According to DFT (PBEsol), the (11-20) surface of Ga3AlP3Sb (space group R3m) (4.0 Å film) has an IP of 5.46 eV.
According to DFT (r2SCAN), a Se_O center in cubic antiperovskite Ca3GeO (sublattice concentration 1/8) has a lattice constant a of 4.805 Å, a mean dopant-site bond length (CN = 6) of 2.603 Å and a volumetric strain based on volume per atom of 5.813 %.
When undoped Cu2ZnSiTe4 (stannite, I-42m) is measured, the band gap is 1.47 eV (300 K, direct). According to hybrid DFT (HSE06), V substituting for Zn in stannite Cu2ZnSiTe4 (space group I-42m) (1 in 5) (remark: doubtful: the run may have ended in a false, metastable or unconverged electronic or spin state) has a theoretical largest gap near E_F of 0.756 eV, a total spin moment per cell of 1 μ_B and a maximum local spin moment of 2.252 μ_B.
According to r2SCAN+SOC, SrMgCu2Si2 (space group P-3m1) has a near-Fermi-level density of states (DOS, window half-width ≈ 0.4 eV) of 0.384 states/eV per atom.
According to HISS+SOC, a (10-10)-oriented film of Pd2AuCuSn4 (approximately 11 Å thick) has a theoretical band-gap energy of 0.00 eV.
According to DFT (PBEsol), a (110)-oriented surface of TiRuCoAl (space group F-43m) (film 6.3 angstroms in thickness) has an E_vac − E_F of 4.58 eV.
According to DFT (PBEsol), a (110)-oriented surface of Ru4GeSi3 (space group P4/mmm) (film 10.4 angstroms in thickness) has a surface energy γ of 1.80 J m⁻².
According to hybrid DFT (HSE06), a Mn_Ta center in TaCo2 (space group Fd-3m) (Mn doping level: 25%) has a near-Fermi-level density of states (DOS, window half-width ≈ 0.4 eV) of 0.451 states/eV per atom, a near-E_F spin polarization of -1.76 %, a total spin moment per cell of 20.83 μ_B and a maximum local spin moment of 4.211 μ_B.
According to MS0, Br substituting for Te (site 2 of 2) in ScTe (space group P63/mmc) (1 in 16) has a ΔE_sub of 0.84 eV.
According to hybrid DFT (HSE06), a (100)-oriented surface of Sc2MoSi2 (space group P4/mbm) (film 10.0 angstroms in thickness) (remark: doubtful: it includes the strain energy of another functional's geometry) has a surface energy γ of 2.42 J m⁻².
At the hybrid DFT (HSE06) level, the (110) surface of RuPt (space group P4/nmm) (5.7 Å film) shows an E_vac − E_F of 5.16 eV.
According to DFT (PBEsol), Y2ScAlO6 (space group P2_1/c) has a min. optical phonon freq. at Γ (imag. as negative) of 113.8 cm-1.
According to DFT (PBEsol), Pu4S3OF4 (space group I-42m) has a formation enthalpy of -2.64 eV per atom.
According to DFT (PBEsol), a (100)-oriented surface of YVGe (space group P4/nmm) (film 5.8 angstroms in thickness) has a near-Fermi-level density of states (DOS, window half-width ≈ 0.2 eV) of 0.960 states/eV per atom, a near-E_F spin polarization of -20.94 % and a maximum local spin moment of 0.530 μ_B.
According to TASK, a (110)-oriented surface of KLiZnTe2 (space group C2/m) (film 8.3 angstroms in thickness) has an IP of 4.71 eV.
At the DFT (r2SCAN) level, Cu substituting for Mg (site 2 of 2) in Mg2Cd3Zn3S8 (space group Pm) (1 in 4) shows a lattice constant a of 6.452 Å, a lattice constant b of 3.934 Å, a unit-cell edge length c of 13.93 Å, a mean dopant-site bond length (CN = 4) of 2.323 Å and a volumetric strain based on volume per atom of -1.499 %.
At the r2SCAN+SOC level, La2Rh3Ge (space group R-3m) shows a near-Fermi-level density of states (DOS, window half-width ≈ 0.4 eV) of 0.497 states/eV per atom.
At the DFT (r2SCAN) level, the (010) surface of ScInZnSe3 (space group P21/m) (7.8 Å film) shows an average nearest-neighbor distance ⟨d_NN⟩ of 2.536 Å, a z_max − z_min of the slab's atomic positions of 6.600 Å and a shortest interatomic contact of 2.311 Å.
At the hybrid DFT (HSE06) level, In4AlPSb4 (space group I-4m2) shows a lattice constant a of 4.479 Å, a unit-cell edge length c of 31.73 Å, a theoretical density of 5.240 g/cm^3, an average nearest-neighbor distance ⟨d_NN⟩ of 2.715 Å and a P–neighbour distance averaged over the 4 closest atoms of 2.629 Å.
According to r2SCAN+SOC, a Sb_Si center (site 2 of 4) in TiNi3Si8 (space group C2/m) (sublattice concentration 1/24) has a near-Fermi-level density of states (DOS, window half-width ≈ 0.4 eV) of 0.391 states/eV per atom.
At the hybrid DFT (HSE06) level, Ti3Pt3Ge2Si (space group P-62m) (remark: doubtful: the average over energy may be far from the value at the Fermi level itself, and can even change the other way) shows a near-Fermi-level density of states (DOS, window half-width ≈ 0.4 eV) of 0.398 states/eV per atom.
At the hybrid DFT (HSE06) level, the (11-20) surface of RhTeS2 (space group R-3m) (10.6 Å film) shows an E_vac − E_F of 4.64 eV.
According to DFT (r2SCAN), a (110)-oriented surface of NbRu5Si4 (space group P4/mmm) (film 6.2 angstroms in thickness) has an average nearest-neighbor distance ⟨d_NN⟩ of 2.506 Å, a z_max − z_min of the slab's atomic positions of 4.666 Å and a shortest interatomic contact of 2.457 Å.
At the DFT (r2SCAN) level, a Bi_Sn center in Ba2CaSnSe4 (space group P2/m) (sublattice concentration 1/4) shows a ΔE_sub of 1.13 eV.
According to DFT (PBEsol), a Cu_Sn center in SnGeTe3 (space group Ima2) (sublattice concentration 1/6) has a lattice constant a of 4.156 Å, a lattice constant b of 12.44 Å, a unit-cell edge length c of 12.07 Å, a mean dopant-site bond length (CN = 6) of 2.809 Å and a volumetric strain based on volume per atom of 0.529 %.
According to r2SCAN+rVV10, a S_I center in BaH4O2I2 (space group C2/c) (sublattice concentration 1/8) has a total spin moment per cell of 1 μ_B.
At the MACE-MPA-0 (machine-learned potential) level, a V_Si[0] center (site 3 of 3) in Si4GeSn3 (space group Pmm2) (32-atom supercell, elemental reference states) shows a formation energy of 0.91 eV.
According to PET-MAD-S 1.6 (machine-learned potential), Bi substituting for Sb in Y3Cu3Sb4 (space group I-43d) (1 in 16) has a ΔE_sub of 0.68 eV.
According to mTASK, Ag2SiTe3 (space group Cmc2_1) has a hole eff. mass (directional harmonic avg.) of 0.529 mₑ.
Experiment gives undoped Sr2SnO4 (Cmce) an optical gap of 4.6 eV (roughly, at an unstated temperature, by optical absorption). At the TM level, a Ga_Sn center in Sr2SnO4 (space group P4_2/ncm) (sublattice concentration 1/4) shows a theoretical largest gap near E_F of 3.103 eV and a theoretical gap between the highest occupied and lowest unoccupied levels of 0.000 eV.
According to PET-MAD-S 1.6 (machine-learned potential), a V_Sr[0] center (site 1 of 2) in Sr3Ta2TiO9 (space group P-3m1) (45-atom supercell, elemental reference states) has a formation energy of 1.75 eV.
According to DFT (PBEsol), In4GaP4Sb (space group Imm2) has a mean atomic volume of 25.9 A^3/atom.